Relaxed structures from a DFT study of interstitial F in Bi2Se3 (R-3m)

They can include metastable forms and reference structures, such as a clean host or a free molecule. Learned potentials proposed many of the starting structures, and made any amorphous part.

A periodic cell (Bi38FSe57, charge +1), relaxed in r2SCAN+rVV10 with forces of up to 0.11 eV/Å left:
96
Lattice="-4.1447 9.5717 -9.76 -14.5063 3.5894 0 -4.1447 11.9646 9.76" pbc="T T T"
Bi -16.565 11.948 -7.853
Bi -12.427 11.916 -7.861
Bi -6.141 8.388 -7.826
Bi -8.238 12.047 -7.845
Se -10.327 10.737 -6.397
Se -4.133 7.189 -6.29
Se -14.486 10.788 -6.261
Se -6.193 10.785 -6.303
Se -12.445 14.327 -6.318
Se -16.573 14.363 -6.305
Se -8.277 14.366 -6.287
Se -10.313 5.983 -3.457
Se -6.201 5.998 -3.491
Se -12.397 9.639 -3.451
Se -8.273 9.592 -3.476
Se -14.503 13.178 -3.45
Se -10.343 13.18 -3.472
Se -12.448 16.704 -3.492
Se -4.126 9.628 -3.438
Se -16.552 9.674 -3.443
Se -6.193 13.18 -3.433
Se -16.592 16.747 -3.445
Se -8.262 16.748 -3.419
Bi -12.472 19.071 -1.977
Bi -12.334 4.773 -1.9
Bi -8.237 4.804 -1.929
Bi -4.112 4.784 -1.935
Bi -10.322 8.406 -1.916
Bi -6.187 8.38 -1.938
Bi -14.45 8.504 -1.883
Bi -16.571 12.011 -1.909
Bi -12.389 12.023 -1.909
Bi -8.267 11.972 -1.925
Bi -18.641 15.602 -1.857
Bi -14.512 15.562 -1.904
Bi -10.346 15.567 -1.913
Bi -6.183 15.56 -1.857
Bi -16.588 19.146 -1.902
Bi -8.257 19.147 -1.883
Se -12.262 21.633 -0.176
Se -2.042 3.596 -0.053
Se -16.581 21.58 -0.072
Se -14.473 3.592 -0.001
Se -10.383 3.609 -0.037
Se -6.182 3.573 -0.031
Se -4.144 7.127 -0.036
Se -12.434 7.191 -0.026
Se -8.273 7.175 -0.01
Se -14.496 10.776 -0.003
Se -10.359 10.772 0.007
Se -6.237 10.776 0.016
Se -12.444 14.373 0.028
Se -8.306 14.355 0.021
Se -14.488 17.956 -0.038
Se -10.42 17.966 -0.013
Se -18.64 17.96 0.096
Se -20.61 21.481 0.107
Se -16.578 14.502 0.151
Bi -14.279 20.478 1.586
Bi -14.486 5.983 1.904
Bi -10.37 5.973 1.922
Bi -6.245 5.954 1.902
Bi -4.174 9.484 1.891
Bi -16.565 9.557 1.904
Bi -12.429 9.565 1.934
Bi -8.31 9.555 1.927
Bi -6.291 13.126 1.904
Bi -10.408 13.163 1.943
Bi -12.48 16.769 1.912
Bi -8.358 16.763 1.877
Bi -14.528 13.183 1.969
Bi -16.718 16.709 2.164
Bi -18.686 20.223 2.21
F -16.051 19.591 2.464
Se -12.487 19.215 3.38
Se -6.227 8.332 3.462
Se -14.503 8.366 3.46
Se -10.365 8.356 3.475
Se -16.596 11.935 3.465
Se -12.441 11.949 3.49
Se -8.315 11.944 3.474
Se -18.743 15.397 3.482
Se -14.514 15.531 3.528
Se -10.393 15.576 3.459
Se -6.387 15.569 3.484
Se -17.272 18.739 4.322
Se -8.28 14.35 6.233
Se -18.611 18.017 6.16
Se -10.409 10.742 6.272
Se -6.176 10.711 6.28
Se -14.526 10.756 6.301
Se -16.589 14.355 6.308
Se -12.461 14.379 6.255
Bi -14.495 13.147 7.832
Bi -6.301 13.097 7.754
Bi -10.426 13.17 7.765

A periodic cell (Bi38FSe57, atomic moments summing to 0.6 μB), relaxed in r2SCAN+rVV10:
96
Lattice="-4.1447 9.5717 -9.76 -14.5063 3.5894 0 -4.1447 11.9646 9.76" pbc="T T T"
Bi -8.291 11.896 -7.904
Bi -16.594 11.945 -7.831
Bi -12.441 11.941 -7.846
Se -4.185 7.184 -6.324
Se -10.354 10.735 -6.334
Se -6.236 10.724 -6.321
Se -14.503 10.763 -6.285
Se -16.593 14.323 -6.287
Se -12.441 14.32 -6.308
Se -8.279 14.267 -6.308
Se -16.585 9.575 -3.473
Se -12.435 16.489 -3.541
Se -8.284 16.749 -3.463
Se -10.341 6.028 -3.44
Se -6.226 6.013 -3.427
Se -12.393 9.568 -3.43
Se -8.278 9.566 -3.419
Se -4.172 9.567 -3.432
Se -14.477 13.109 -3.445
Se -10.331 13.105 -3.428
Se -6.232 13.129 -3.431
Se -16.621 16.719 -3.444
Bi -12.441 19.152 -2.552
Bi -12.417 4.805 -1.944
Bi -4.14 4.808 -1.911
Bi -8.288 4.856 -1.854
Bi -14.492 8.399 -1.925
Bi -12.387 11.934 -1.858
Bi -16.57 11.961 -1.93
Bi -18.687 15.528 -1.865
Bi -14.519 15.52 -1.919
Bi -10.347 15.523 -1.907
Bi -6.217 15.555 -1.932
Bi -16.607 19.144 -1.922
Bi -8.254 19.155 -1.905
Bi -10.327 8.392 -1.838
Bi -6.222 8.382 -1.839
Bi -8.281 11.933 -1.849
Se -14.468 17.98 -0.103
Se -10.42 17.977 -0.11
Se -12.438 21.461 -0.117
Se -14.487 3.601 -0.006
Se -10.378 3.565 -0.01
Se -6.218 3.592 0.004
Se -2.056 3.614 0.014
Se -12.451 7.171 0.005
Se -4.133 7.178 0.029
Se -14.524 10.776 0.015
Se -16.57 14.336 0.004
Se -8.284 14.348 0.011
Se -12.443 14.365 -0.008
Se -18.66 17.966 -0.005
Se -20.705 21.536 -0.013
Se -16.59 21.537 -0.027
Se -8.285 7.255 0.116
Se -10.3 10.739 0.11
Se -6.257 10.738 0.103
Bi -12.444 16.786 1.849
Bi -14.502 20.333 1.838
Bi -10.393 20.326 1.837
Bi -10.38 5.94 1.898
Bi -6.196 5.945 1.921
Bi -14.522 5.966 1.944
Bi -12.469 9.566 1.903
Bi -4.115 9.573 1.922
Bi -14.51 13.164 1.937
Bi -10.379 13.192 1.908
Bi -6.204 13.195 1.917
Bi -16.543 16.775 1.865
Bi -8.333 16.783 1.86
Bi -18.659 20.345 1.928
Bi -16.591 9.552 1.958
Bi -8.282 9.565 2.581
Se -18.61 15.587 3.443
Se -14.491 15.592 3.437
Se -10.393 15.611 3.424
Se -6.245 15.606 3.442
Se -16.551 19.148 3.431
Se -12.442 19.158 3.417
Se -10.588 8.226 3.533
Se -14.516 8.363 3.487
Se -16.552 11.969 3.491
Se -12.443 11.968 3.465
Se -8.289 12.233 3.545
Se -5.976 8.24 3.56
F -8.292 9.572 4.881
Se -10.596 10.905 6.208
Se -5.999 10.915 6.228
Se -14.536 10.766 6.277
Se -16.565 14.374 6.273
Se -12.442 14.449 6.31
Se -8.287 14.394 6.309
Se -18.638 17.989 6.293
Bi -14.493 13.184 7.804
Bi -10.385 13.2 7.844
Bi -6.199 13.204 7.862

A periodic cell (Bi38FSe57, charge -1), relaxed in r2SCAN+rVV10:
96
Lattice="-4.1447 9.5717 -9.76 -14.5063 3.5894 0 -4.1447 11.9646 9.76" pbc="T T T"
Bi -8.287 11.909 -7.886
Bi -16.591 11.951 -7.822
Bi -12.436 11.951 -7.832
Se -4.184 7.183 -6.304
Se -10.35 10.735 -6.312
Se -6.243 10.725 -6.298
Se -14.504 10.766 -6.263
Se -16.601 14.319 -6.262
Se -12.44 14.328 -6.282
Se -8.286 14.279 -6.284
Se -12.432 16.495 -3.562
Se -10.336 6.025 -3.466
Se -16.581 9.573 -3.5
Se -12.396 9.567 -3.458
Se -4.18 9.566 -3.451
Se -14.488 13.11 -3.465
Se -10.339 13.102 -3.453
Se -6.235 13.125 -3.455
Se -16.632 16.71 -3.45
Se -8.284 16.737 -3.483
Se -6.228 6.013 -3.45
Se -8.285 9.56 -3.441
Bi -12.437 19.149 -2.545
Bi -12.419 4.802 -1.959
Bi -8.292 4.844 -1.872
Bi -4.143 4.802 -1.926
Bi -14.494 8.389 -1.939
Bi -10.336 8.39 -1.85
Bi -12.398 11.934 -1.873
Bi -8.285 11.932 -1.863
Bi -16.575 11.959 -1.939
Bi -18.691 15.528 -1.865
Bi -14.521 15.522 -1.925
Bi -10.357 15.521 -1.92
Bi -6.22 15.553 -1.942
Bi -16.607 19.138 -1.926
Bi -8.261 19.152 -1.925
Bi -6.228 8.387 -1.846
Se -14.451 17.982 -0.114
Se -10.401 17.977 -0.106
Se -12.424 21.476 -0.115
Se -14.484 3.6 -0.012
Se -10.377 3.567 -0.009
Se -6.217 3.592 0.003
Se -2.058 3.609 0.008
Se -12.455 7.17 0.006
Se -4.141 7.179 0.024
Se -14.532 10.774 0.011
Se -16.575 14.339 0
Se -12.439 14.358 -0.009
Se -8.285 14.351 0.009
Se -18.654 17.962 -0.002
Se -20.702 21.535 -0.01
Se -16.581 21.54 -0.023
Se -8.296 7.241 0.111
Se -10.321 10.737 0.102
Se -6.276 10.734 0.113
Bi -14.493 20.328 1.844
Bi -10.385 20.326 1.846
Bi -10.382 5.954 1.918
Bi -6.196 5.957 1.927
Bi -12.462 9.567 1.92
Bi -4.118 9.577 1.925
Bi -14.504 13.162 1.943
Bi -10.368 13.192 1.919
Bi -6.202 13.192 1.922
Bi -16.541 16.776 1.867
Bi -12.438 16.781 1.86
Bi -8.325 16.779 1.874
Bi -18.654 20.347 1.935
Bi -14.521 5.967 1.956
Bi -16.59 9.554 1.963
Bi -8.287 9.567 2.569
Se -16.543 19.151 3.448
Se -12.434 19.154 3.436
Se -14.532 8.361 3.504
Se -16.553 11.966 3.501
Se -12.441 11.978 3.485
Se -18.599 15.594 3.452
Se -14.488 15.591 3.454
Se -10.386 15.61 3.453
Se -6.234 15.607 3.463
Se -10.591 8.236 3.562
Se -5.991 8.245 3.571
Se -8.288 12.227 3.564
F -8.293 9.572 4.878
Se -10.581 10.899 6.196
Se -5.997 10.906 6.199
Se -14.535 10.764 6.256
Se -16.551 14.375 6.251
Se -12.438 14.438 6.286
Se -8.283 14.391 6.284
Se -18.628 17.987 6.258
Bi -14.496 13.178 7.796
Bi -10.384 13.191 7.834
Bi -6.196 13.191 7.84

A periodic cell (Bi38FSe57, charge +1), relaxed in r2SCAN+rVV10:
96
Lattice="-4.1447 9.5717 -9.76 -14.5063 3.5894 0 -4.1447 11.9646 9.76" pbc="T T T"
Bi -6.138 8.395 -7.827
Bi -12.412 11.925 -7.842
Bi -16.566 11.963 -7.843
Bi -8.232 12.041 -7.843
Se -10.322 10.741 -6.356
Se -4.135 7.198 -6.27
Se -6.191 10.793 -6.289
Se -12.432 14.333 -6.288
Se -16.572 14.366 -6.279
Se -8.275 14.367 -6.272
Se -14.499 10.789 -6.246
Se -10.308 5.989 -3.482
Se -6.199 5.997 -3.503
Se -12.401 9.636 -3.477
Se -8.271 9.589 -3.495
Se -4.136 9.612 -3.464
Se -16.555 9.653 -3.463
Se -14.51 13.181 -3.469
Se -10.35 13.175 -3.492
Se -6.203 13.174 -3.459
Se -16.59 16.744 -3.46
Se -12.448 16.703 -3.504
Se -8.274 16.744 -3.449
Bi -12.475 19.075 -1.978
Bi -12.322 4.764 -1.901
Bi -8.245 4.799 -1.938
Bi -4.121 4.78 -1.934
Bi -10.335 8.401 -1.926
Bi -6.205 8.376 -1.941
Bi -14.455 8.499 -1.89
Bi -16.586 12.005 -1.92
Bi -12.406 12.015 -1.92
Bi -8.281 11.966 -1.932
Bi -18.656 15.588 -1.876
Bi -14.519 15.56 -1.908
Bi -10.359 15.557 -1.922
Bi -6.203 15.55 -1.879
Bi -16.597 19.135 -1.897
Bi -8.273 19.145 -1.903
Se -12.265 21.632 -0.181
Se -2.04 3.59 -0.052
Se -16.55 21.58 -0.063
Se -14.476 3.6 -0.018
Se -10.364 3.603 -0.028
Se -6.194 3.573 -0.024
Se -4.145 7.139 -0.026
Se -12.42 7.193 -0.022
Se -8.279 7.178 -0.007
Se -14.496 10.78 -0.003
Se -10.358 10.773 0.007
Se -6.236 10.776 0.022
Se -12.44 14.37 0.028
Se -8.302 14.353 0.026
Se -14.479 17.967 -0.032
Se -10.406 17.965 -0.007
Se -16.588 14.483 0.133
Se -18.654 17.957 0.079
Se -20.637 21.488 0.097
Bi -14.273 20.475 1.619
Bi -14.474 5.992 1.913
Bi -10.355 5.98 1.938
Bi -6.232 5.962 1.912
Bi -4.162 9.497 1.911
Bi -16.557 9.563 1.916
Bi -12.418 9.573 1.944
Bi -8.3 9.561 1.941
Bi -6.276 13.129 1.917
Bi -10.391 13.165 1.95
Bi -12.466 16.772 1.922
Bi -8.354 16.766 1.898
Bi -14.516 13.185 1.971
Bi -16.707 16.722 2.15
Bi -18.718 20.239 2.195
F -16.09 19.55 2.374
Se -12.467 19.206 3.415
Se -6.229 8.333 3.486
Se -14.499 8.373 3.482
Se -10.367 8.362 3.501
Se -16.587 11.94 3.488
Se -8.313 11.947 3.5
Se -12.441 11.956 3.508
Se -18.733 15.413 3.507
Se -14.521 15.542 3.536
Se -10.393 15.571 3.486
Se -6.387 15.563 3.517
Se -17.262 18.76 4.303
Se -12.466 14.367 6.24
Se -8.29 14.352 6.224
Se -18.555 18.026 6.157
Se -10.406 10.735 6.258
Se -6.193 10.719 6.254
Se -14.52 10.75 6.286
Se -16.577 14.349 6.291
Bi -6.306 13.104 7.732
Bi -14.496 13.136 7.832
Bi -10.435 13.16 7.768

A periodic cell (Bi38FSe57, charge -1), relaxed in r2SCAN+rVV10:
96
Lattice="-4.1447 9.5717 -9.76 -14.5063 3.5894 0 -4.1447 11.9646 9.76" pbc="T T T"
Se -4.145 9.577 -9.745
Bi -12.431 11.975 -7.851
Bi -16.593 11.935 -7.832
Bi -8.285 11.951 -7.839
Se -4.149 7.162 -6.276
Se -14.477 10.793 -6.296
Se -10.359 10.773 -6.291
Se -6.214 10.756 -6.288
Se -16.589 14.339 -6.276
Se -8.281 14.342 -6.283
Se -12.438 14.352 -6.287
Se -10.373 13.161 -3.462
Se -6.215 13.159 -3.461
Se -12.458 16.756 -3.456
Se -8.311 16.765 -3.461
Se -10.363 5.997 -3.445
Se -6.213 6.019 -3.435
Se -16.561 9.6 -3.439
Se -12.414 9.587 -3.442
Se -8.283 9.557 -3.441
Se -4.155 9.578 -3.431
Se -14.5 13.168 -3.434
Se -16.586 16.733 -3.441
Bi -12.421 4.782 -1.902
Bi -8.283 4.767 -1.934
Bi -4.135 4.795 -1.914
Bi -14.481 8.389 -1.905
Bi -10.344 8.392 -1.888
Bi -6.215 8.399 -1.873
Bi -16.575 11.985 -1.891
Bi -12.411 11.979 -1.878
Bi -8.285 11.994 -1.901
Bi -10.349 15.55 -1.901
Bi -18.661 15.569 -1.88
Bi -14.497 15.566 -1.889
Bi -6.245 15.553 -1.904
Bi -12.433 19.133 -1.898
Bi -8.29 19.131 -1.874
Bi -16.609 19.15 -1.925
Se -8.309 14.354 -0.095
Se -16.53 21.582 -0.054
Se -10.361 3.572 0.006
Se -6.196 3.579 -0.019
Se -2.062 3.594 0.007
Se -8.293 7.081 -0.031
Se -12.436 7.179 0.018
Se -4.142 7.179 0.027
Se -14.507 10.772 0.02
Se -16.588 14.364 0.031
Se -18.712 17.941 0.031
Se -10.339 17.912 0.048
Se -14.588 17.991 -0.033
Se -20.762 21.512 0.043
Se -12.414 21.543 -0.006
Se -10.353 10.813 0.052
Se -6.236 10.823 0.058
Se -12.402 14.341 0.051
Bi -6.213 5.949 1.922
Bi -14.51 5.974 1.938
Bi -10.387 5.952 1.926
Bi -8.302 9.471 1.909
Bi -16.575 9.574 1.939
Bi -12.428 9.577 1.93
Bi -4.17 9.578 1.938
Bi -14.51 13.167 1.941
Bi -16.631 16.761 1.927
Bi -12.531 16.785 1.902
Bi -10.361 20.311 1.923
Bi -18.594 20.378 1.9
Bi -14.512 20.358 1.904
Bi -10.286 13.21 2.11
Bi -6.332 13.21 2.098
Bi -8.304 16.622 2.103
F -8.302 14.358 2.888
Se -10.384 8.331 3.475
Se -6.212 8.325 3.474
Se -14.501 8.374 3.479
Se -16.588 11.965 3.477
Se -12.436 11.962 3.488
Se -18.676 15.561 3.492
Se -14.559 15.564 3.473
Se -10.638 15.712 3.547
Se -16.549 19.165 3.466
Se -12.46 19.171 3.456
Se -8.29 11.655 3.551
Se -5.96 15.703 3.555
Se -10.365 10.747 6.309
Se -14.547 10.782 6.286
Se -6.212 10.755 6.325
Se -12.449 14.317 6.286
Se -16.602 14.357 6.314
Se -8.273 14.38 6.282
Se -18.63 17.953 6.316
Bi -14.52 13.15 7.845
Bi -10.353 13.158 7.823
Bi -6.215 13.168 7.841

A periodic cell (Bi38FSe57, charge -1), relaxed in r2SCAN+rVV10:
96
Lattice="-4.1447 9.5717 -9.76 -14.5063 3.5894 0 -4.1447 11.9646 9.76" pbc="T T T"
Se -4.145 9.572 -9.754
Bi -16.584 11.895 -7.897
Bi -8.31 11.935 -7.855
Bi -12.454 11.954 -7.81
Se -4.134 7.147 -6.322
Se -14.526 10.721 -6.318
Se -10.377 10.739 -6.285
Se -6.221 10.74 -6.306
Se -8.475 14.248 -6.255
Se -16.58 14.281 -6.303
Se -12.453 14.35 -6.269
F -6.219 15.559 -4.847
Se -10.37 5.978 -3.477
Se -6.23 12.876 -3.546
Se -16.582 16.755 -3.454
Se -12.457 16.751 -3.473
Se -8.547 16.899 -3.549
Se -6.186 5.979 -3.436
Se -8.27 9.523 -3.44
Se -4.123 9.523 -3.434
Se -16.578 9.566 -3.426
Se -12.469 9.574 -3.439
Se -14.534 13.14 -3.433
Se -10.405 13.142 -3.437
Bi -6.223 15.56 -2.64
Bi -12.427 4.798 -1.915
Bi -8.278 4.801 -1.922
Bi -14.51 8.39 -1.852
Bi -10.361 8.37 -1.929
Bi -6.183 8.353 -1.869
Bi -16.575 11.94 -1.859
Bi -8.302 11.938 -1.904
Bi -12.463 11.955 -1.875
Bi -18.645 15.528 -1.907
Bi -14.506 15.563 -1.929
Bi -10.388 15.559 -1.9
Bi -16.548 19.154 -1.892
Bi -12.424 19.161 -1.943
Bi -8.306 19.171 -1.903
Bi -4.116 4.805 -1.845
Se -8.242 14.394 -0.098
Se -18.691 17.974 -0.102
Se -20.721 21.473 -0.099
Se -10.351 3.616 0.019
Se -6.237 3.586 0.012
Se -12.433 7.175 0.017
Se -8.32 7.19 0.007
Se -10.367 10.75 -0.007
Se -6.227 10.771 -0.008
Se -16.577 14.353 0.01
Se -12.448 14.377 0
Se -14.479 17.944 0.002
Se -10.366 17.945 -0.007
Se -16.553 21.548 0.007
Se -12.444 21.512 -0.004
Se -2.074 3.671 0.112
Se -4.097 7.146 0.106
Se -14.563 10.73 0.097
Bi -18.68 20.316 1.841
Bi -14.487 5.956 1.923
Bi -6.258 5.977 1.906
Bi -12.414 9.574 1.917
Bi -8.298 9.576 1.929
Bi -4.158 9.597 1.914
Bi -14.499 13.19 1.919
Bi -10.328 13.185 1.854
Bi -6.227 13.19 1.853
Bi -12.444 16.748 1.94
Bi -8.287 16.733 1.85
Bi -16.623 16.782 1.861
Bi -14.517 20.318 1.938
Bi -10.367 20.322 1.921
Bi -10.384 5.966 1.959
Bi -16.579 9.569 2.381
Se -12.392 11.991 3.434
Se -8.271 12.003 3.429
Se -10.328 15.55 3.438
Se -18.673 15.604 3.43
Se -6.218 15.559 3.423
Se -16.614 19.146 3.441
Se -14.324 8.276 3.528
Se -10.344 8.384 3.486
Se -6.232 8.383 3.452
Se -16.577 12.174 3.52
Se -14.531 15.591 3.451
Se -12.424 19.139 3.487
Se -14.257 10.921 6.224
Se -10.339 10.787 6.292
Se -6.221 10.849 6.317
Se -16.572 14.37 6.315
Se -12.414 14.394 6.296
Se -8.272 14.397 6.326
Se -18.655 17.971 6.327
Bi -10.348 13.18 7.828
Bi -14.482 13.189 7.873
Bi -6.211 13.217 7.896

A periodic cell (Bi20FSe30, charge -1), relaxed in r2SCAN+rVV10 with forces of up to 0.11 eV/Å left:
51
Lattice="-10.3616 3.5894 0 -4.1447 -4.7858 -9.76 -6.217 -5.9823 9.76" pbc="T T T"
F -6.196 -3.61 -8.877
Bi -12.363 -2.404 -7.856
Bi -8.174 -2.467 -7.78
Se -10.284 -3.597 -6.279
Se -14.477 -3.544 -6.3
Se -12.429 0.023 -6.314
Se -6.187 -3.559 -6.004
Se -16.575 -4.762 -3.533
Se -12.437 -4.773 -3.506
Se -8.278 -4.786 -3.504
Se -14.501 -1.242 -3.486
Se -10.377 -1.248 -3.506
Se -6.235 -1.2 -3.514
Bi -14.499 -5.95 -1.951
Bi -6.236 -5.999 -1.951
Bi -8.296 -2.398 -1.957
Bi -18.622 -6.009 -1.946
Bi -10.378 -5.97 -1.935
Bi -12.438 -2.374 -1.929
Bi -4.172 -2.394 -1.933
Bi -10.342 1.201 -1.949
Se -12.441 -6.934 -0.063
Se -4.371 -0.118 -0.062
Se -10.129 3.46 -0.062
Se -16.524 -7.194 -0.008
Se -8.317 -7.195 -0.008
Se -14.511 -3.565 -0.005
Se -10.351 -3.566 -0.002
Se -6.237 -3.602 -0.003
Se -8.29 -0.014 -0.008
Se -12.445 0.052 -0.005
Bi -16.585 -4.79 1.88
Bi -8.305 -4.806 1.902
Bi -12.44 -4.75 1.925
Bi -14.495 -1.168 1.906
Bi -10.37 -1.171 1.917
Bi -6.24 -1.225 1.932
Bi -10.447 -8.436 1.97
Bi -2.047 -1.085 1.988
Se -14.513 -5.991 3.439
Se -6.209 -5.97 3.44
Se -10.372 -5.999 3.45
Se -8.352 -2.409 3.477
Se -4.119 -2.363 3.468
Se -12.435 -2.321 3.482
Se -14.535 -3.581 6.229
Se -8.304 -7.116 6.353
Se -10.296 -3.635 6.356
Se -6.288 -3.642 6.357
Bi -12.446 -4.793 7.815
Bi -8.289 -4.787 8.018

A periodic cell (Bi38FSe57, charge +1), relaxed in r2SCAN+rVV10:
96
Lattice="-4.1447 9.5717 -9.76 -14.5063 3.5894 0 -4.1447 11.9646 9.76" pbc="T T T"
Se -4.144 9.565 -9.751
Bi -12.458 11.873 -7.872
Bi -16.597 11.936 -7.831
Bi -8.311 11.984 -7.804
Se -4.147 7.154 -6.282
Se -14.51 10.713 -6.301
Se -10.372 10.732 -6.304
Se -6.228 10.748 -6.272
Se -12.524 14.188 -6.277
Se -16.607 14.323 -6.285
Se -8.289 14.333 -6.245
Se -12.39 16.811 -3.601
Se -16.588 9.502 -3.502
Se -4.197 9.532 -3.488
Se -8.312 9.551 -3.458
Se -14.455 13.097 -3.484
Se -10.358 13.151 -3.453
Se -6.241 13.172 -3.502
Se -16.567 16.734 -3.525
Se -8.243 16.742 -3.456
Se -10.343 5.991 -3.43
Se -6.236 5.966 -3.447
Se -12.399 9.561 -3.424
Bi -16.619 11.869 -1.986
Bi -14.591 15.483 -2.001
Bi -18.714 15.552 -1.993
Bi -12.415 4.782 -1.924
Bi -8.28 4.821 -1.854
Bi -4.152 4.781 -1.911
Bi -14.488 8.377 -1.919
Bi -10.33 8.369 -1.858
Bi -6.229 8.363 -1.901
Bi -8.275 11.94 -1.927
Bi -12.407 11.964 -1.893
Bi -10.26 15.533 -1.897
Bi -6.167 15.564 -1.926
Bi -16.544 19.136 -1.933
Bi -8.251 19.162 -1.91
Bi -12.377 19.261 -1.885
Se -16.41 14.437 -0.177
Se -4.112 7.167 -0.061
Se -6.213 10.794 -0.062
Se -10.383 3.589 0.02
Se -2.078 3.591 0.014
Se -12.452 7.164 0.021
Se -14.556 10.778 -0.025
Se -12.4 14.351 -0.004
Se -8.311 14.364 -0.034
Se -18.619 17.916 -0.032
Se -14.478 17.936 -0.046
Se -10.359 17.949 -0.019
Se -20.712 21.521 -0.004
Se -16.576 21.475 -0.038
Se -12.421 21.529 -0.002
Se -6.215 3.735 0.143
Se -8.28 7.179 0.1
Se -10.241 10.697 0.121
Bi -3.915 9.689 1.585
Bi -10.435 5.929 1.907
Bi -14.554 5.972 1.941
Bi -16.62 9.581 1.904
Bi -12.512 9.572 1.875
Bi -10.351 13.139 1.916
Bi -6.21 13.101 1.9
Bi -14.429 13.16 1.934
Bi -12.411 16.743 1.909
Bi -8.293 16.731 1.928
Bi -16.526 16.819 1.913
Bi -18.676 20.302 1.902
Bi -14.49 20.315 1.902
Bi -10.358 20.327 1.937
Bi -6.362 5.965 2.179
Bi -8.359 9.456 2.191
F -5.647 8.687 2.429
Se -16.625 12.018 3.379
Se -18.62 15.497 3.362
Se -6.219 15.511 3.444
Se -14.543 8.386 3.459
Se -10.539 8.379 3.487
Se -12.427 11.959 3.476
Se -8.276 11.973 3.503
Se -10.353 15.549 3.464
Se -14.481 15.558 3.457
Se -16.566 19.141 3.47
Se -12.431 19.127 3.464
Se -6.916 7.969 4.317
Se -14.49 10.777 6.275
Se -6.182 10.817 6.307
Se -10.334 10.86 6.32
Se -16.564 14.364 6.289
Se -12.418 14.399 6.33
Se -8.289 14.358 6.301
Se -18.636 17.951 6.285
Bi -14.48 13.156 7.829
Bi -6.178 13.208 7.845
Bi -10.349 13.202 7.856

A periodic cell (Bi38FSe57, charge +1), relaxed in r2SCAN+rVV10:
96
Lattice="-4.1447 9.5717 -9.76 -14.5063 3.5894 0 -4.1447 11.9646 9.76" pbc="T T T"
Se -4.316 9.468 -9.584
Bi -8.325 11.963 -7.876
Bi -6.135 8.438 -7.754
Bi -16.514 11.956 -7.766
Bi -12.447 11.982 -7.842
Se -14.475 10.75 -6.261
Se -10.356 10.772 -6.312
Se -6.253 10.835 -6.287
Se -16.528 14.385 -6.28
Se -12.418 14.378 -6.314
Se -8.318 14.36 -6.342
Se -4.151 7.189 -6.242
Se -9.654 6.393 -4.327
Se -6.042 5.964 -3.484
Se -16.542 9.557 -3.466
Se -12.425 9.593 -3.526
Se -4.117 9.6 -3.483
Se -8.191 9.733 -3.485
Se -14.494 13.173 -3.494
Se -10.342 13.197 -3.467
Se -6.198 13.209 -3.466
Se -8.303 16.735 -3.468
Se -16.567 16.77 -3.484
Se -12.435 16.759 -3.459
F -10.904 5.523 -2.504
Bi -8.253 4.899 -2.213
Bi -10.216 8.416 -2.17
Bi -12.408 11.943 -1.971
Bi -4.068 4.777 -1.88
Bi -14.466 8.353 -1.911
Bi -6.138 8.412 -1.909
Bi -16.529 11.967 -1.949
Bi -8.254 12.056 -1.896
Bi -18.623 15.573 -1.931
Bi -14.508 15.56 -1.936
Bi -10.376 15.568 -1.9
Bi -6.186 15.581 -1.898
Bi -12.455 19.144 -1.903
Bi -8.339 19.058 -1.915
Bi -16.563 19.154 -1.928
Bi -12.667 4.646 -1.592
Se -10.356 10.622 -0.156
Se -6.33 3.65 -0.115
Se -8.298 7.167 -0.105
Se -2.013 3.57 0.013
Se -12.447 7.165 0.012
Se -4.126 7.187 -0.024
Se -14.493 10.757 -0.036
Se -6.194 10.762 -0.021
Se -16.581 14.355 -0.004
Se -12.447 14.352 0.005
Se -8.293 14.408 0.039
Se -14.506 17.923 0.026
Se -18.657 17.952 0.007
Se -16.555 21.516 0.031
Se -12.469 21.537 0.001
Se -20.756 21.552 0.035
Se -10.353 3.55 0.062
Se -10.402 17.939 0.061
Bi -8.297 9.526 1.849
Bi -10.353 5.984 1.889
Bi -6.248 5.983 1.851
Bi -16.595 9.558 1.908
Bi -12.428 9.561 1.895
Bi -4.165 9.567 1.924
Bi -14.551 13.103 1.915
Bi -10.369 13.11 1.908
Bi -6.241 13.158 1.932
Bi -12.487 16.618 1.88
Bi -16.612 16.72 1.92
Bi -8.32 16.748 1.93
Bi -18.697 20.323 1.928
Bi -14.601 20.354 1.898
Bi -14.466 6.059 1.966
Se -10.347 8.381 3.437
Se -6.242 8.361 3.43
Se -12.435 11.933 3.448
Se -8.304 11.908 3.431
Se -10.387 15.444 3.441
Se -14.493 8.424 3.488
Se -16.596 11.941 3.471
Se -18.668 15.537 3.473
Se -14.545 15.485 3.458
Se -6.229 15.541 3.487
Se -16.62 19.149 3.46
Se -12.459 19.08 3.593
Se -6.243 10.747 6.304
Se -14.496 10.793 6.316
Se -10.359 10.769 6.3
Se -12.458 14.333 6.258
Se -8.295 14.354 6.287
Se -16.627 14.371 6.391
Se -18.602 17.876 6.374
Bi -6.291 13.149 7.824
Bi -14.516 13.204 7.859
Bi -10.373 13.179 7.853
